Computed values

At the vdW-DF2 level, CrB-type scandium monosilicide (Cmcm) shows a ΔE_f of -0.6 eV atom⁻¹.

According to PBEsol, TlAgTe2 (I-4m2) has a ΔE_f of 0.0 eV atom⁻¹. Measurements on it find a formation enthalpy of -62.1 kJ/mol (298 K, EMF).

At the BEEF-vdW level, SrCrO4 (P21/c) shows a ΔE_f of -2.5 eV atom⁻¹. When it is measured, the formation enthalpy is -1435 kJ/mol, or -2.479 eV/atom (monoclinic).

According to BLYP, alpha-trilithium borate has a ΔE_f of -2.4 eV atom⁻¹.